{"formula": "beta-sodium titanium pyrophosphate", "xc": "r²SCAN+U and HSE06", "electronic permittivity": 2.75, "ionic permittivity": 5.95, "refractive index": 1.66, "birefringence": 0.036, "reflectance below the gap": 0.061, "electronic polarisability [Å³ per formula unit]": 11.7}
{"formula": "thallium dichromate", "sg": "P-1, no. 2", "xc": "hybrid DFT (HSE06)", "electronic permittivity": 3.96, "refractive index": 1.99, "birefringence": 0.149, "reflectance below the gap": 0.110, "electronic polarisability [Å³ per formula unit]": 21.9}
{"formula": "CrTiGeO6", "sg": "P42nm, no. 102", "xc": "r²SCAN+U and HSE06", "remark": "has imaginary modes", "electronic permittivity": 6.16, "refractive index": 2.48, "birefringence": 0.057, "reflectance below the gap": 0.181, "electronic polarisability [Å³ per formula unit]": 13.3, "highest polar longitudinal frequency [cm-1]": 841}
{"formula": "hexagonal zinc indium sulfide", "sg": "P-3m1, no. 164", "expt.": "ZnIn2S4 (R3m): refractive index = 2.5 (single crystal, at 480 nm, interference fringes at 10 micrometre wavelength); ZnIn2S4 (phase not stated): electronic permittivity = 6 (in the basal plane, 300 K, uniaxial (non-spinel) modification, infrared)", "xc": "r²SCAN and r²SCAN+rVV10", "electronic permittivity": 6.10, "ionic permittivity": 4.41, "refractive index": 2.47, "birefringence": 0.053, "reflectance below the gap": 0.180, "electronic polarisability [Å³ per formula unit]": 24.3}